r²SCAN run on orthorhombic KSiBS4 (I222) finished: net moment = 0.00 μB/atom
r2SCAN+rVV10 run on monoclinic TlHg2SbTe4 (C2) finished: net moment = 0.00 μB/atom
r²SCAN run on orthorhombic vanadium nickel boride V3NiB3 (Cmcm) finished: net moment = 0.00 μB/atom
r2SCAN+rVV10 run on monoclinic thallium yttrium selenide TlY3Se5 (P21/m) finished: net moment = 0.00 μB/atom
GGA-PBE run on NiSiF6 (R-3) finished: net moment = 0.00 μB/atom
r2SCAN+U run on orthorhombic lithium nickel iron oxide LiNiFeO3 (Imm2) finished: net moment = 0.00 μB/atom
r2SCAN+rVV10 run on tetragonal rubidium sodium sulfide RbNaS (P4/nmm) finished: net moment = 0.00 μB/atom
r²SCAN run on orthorhombic AcAuAl intermetallic (Imm2) finished: net moment = 0.00 μB/atom
r²SCAN run on hexagonal scandium sulfide ScS (P63/mmc) finished: net moment = 0.00 μB/atom
r²SCAN run on hexagonal yttrium lead boride Y2PbB2 (P-6m2) finished: net moment = 0.08 μB/atom
r²SCAN run on orthorhombic Sr2Fe4GeP3 (Amm2) finished: net moment = 0.00 μB/atom
GGA-PBE run on rhombohedral barium uranium antimonide Ba3USb3 (R3c) finished: net moment = 0.00 μB/atom
r2SCAN+U+rVV10 run on Cs2AuCrCl6 (Fm-3m) finished: net moment = 0.00 μB/atom
GGA-PBEsol run on monoclinic molybdenum oxide MoO2 (Pm) finished: net moment = 0.00 μB/atom
GGA-PBE run on cubic sodium nickel hydride NaNiH3 (Pm-3m) finished: net moment = 0.00 μB/atom
r2SCAN+rVV10 run on trigonal PbB2O3F2 (P-3) finished: net moment = 0.00 μB/atom
r2SCAN+U run on VF2 (I41/amd) finished: net moment = 0.00 μB/atom
r2SCAN+rVV10 run on monoclinic Ta2O2Cl5 (C2/m) finished: net moment = 0.00 μB/atom
GGA-PBE run on orthorhombic zirconium osmium phosphide ZrOsP (Pnma) finished: net moment = 0.00 μB/atom
r²SCAN run on trigonal lithium calcium lanthanum germanide LiCaLa3Ge3 (P-31m) finished: net moment = 0.00 μB/atom
HSE run on half-Heusler LuPtSb finished: net moment = 0.00 μB/atom
r²SCAN run on BaSc2Se4 (Cmcm) finished: net moment = 0.00 μB/atom
r²SCAN run on hexagonal vanadium boride VB2 (P63/mmc) finished: net moment = 0.00 μB/atom
r²SCAN run on cubic Ta4C3N (Pm-3m) finished: net moment = 0.00 μB/atom
r²SCAN run on cubic cesium palladium fluoride Cs2PdF6 (Fm-3m) finished: net moment = 0.00 μB/atom
r2SCAN+U run on rock-salt MnO finished: net moment = 0.00 μB/atom
r2SCAN+rVV10 run on tetragonal tantalum mercury arsenide Ta2HgAs (P4/nmm) finished: net moment = 0.00 μB/atom
r2SCAN+U run on cubic double perovskite Ba2FeMoO6 finished: net moment = 0.00 μB/atom; vs measured: saturation moment per atom 0.36 μB (powder, SQUID magnetometry)
r²SCAN run on orthorhombic potassium chromium arsenide K2CrAs2 (Cmcm) finished: net moment = 0.00 μB/atom
HSE run on Li2Be(NH2)4 (C2) finished: net moment = 0.00 μB/atom
r2SCAN+rVV10 run on 1T'-MoTe2 finished: net moment = 0.00 μB/atom
r²SCAN run on cubic Ni3In4Ga3 intermetallic (Im-3m) finished: net moment = 0.00 μB/atom